Mg$_2$CaAsP (Cmmm)
functional: TPSS
volume: 22.5 Å³ per atom

Ga$_2$InMgAu$_4$Y$_8$ (P2/m)
functional: PET-MAD-S 1.6 (machine-learned potential)
volume: 23.8 Å³ per atom

Hg$_2$ZnSe$_3$ (Cm)
functional: N12
volume: 27.0 Å³ per atom

RhLiK$_2$H$_6$ (Fm-3m)
functional: PET-OMAD-S (machine-learned potential)
volume: 11.8 Å³ per atom

Hf2NbMn3 (P4/mmm)
functional: DFT (PBEsol)
volume: 14.8 Å³ per atom

Ru$_2$ZrSi$_2$ (I4/mmm)
functional: HISS
volume: 15.2 Å³ per atom

ZrAg$_2$Sr$_2$S$_5$ (C2/m)
functional: SevenNet-0+D3(BJ) (machine-learned potential)
volume: 21.8 Å³ per atom

Ag$_2$CaS$_2$ (P-3m1)
functional: hybrid DFT (HSE06)
volume: 20.9 Å³ per atom

Fe$_6$BGe$_2$ (P-62m)
functional: WC
volume: 11.1 Å³ per atom

Sn$_8$AuCu (C222)
functional: DFT (r2SCAN)
volume: 24.7 Å³ per atom

Sc$_2$GeO$_5$ (I4$_1$/amd)
functional: DFT (PBEsol)
volume: 13.1 Å³ per atom
expt.: Sc2GeO5 (C2/c): volume 12.69 Å³/atom (diffraction)

Zn$_3$MgGe$_2$Si$_2$O$_{12}$ (P1)
functional: DFT (PBEsol)
volume: 11.3 Å³ per atom

Al$_5$LiS$_4$Se$_4$ (P-42m)
functional: PET-OMAD-S (machine-learned potential)
volume: 22.2 Å³ per atom

CdZn4Se4Te (C2)
functional: DFT (PBEsol)
volume: 24.5 Å³ per atom

NiCo$_4$Ir$_2$ (Imm2)
functional: DFT (r2SCAN)
volume: 12.1 Å³ per atom

Sb2SSeTe (P21/m)
functional: r²SCAN+D3(BJ)
volume: 28.7 Å³ per atom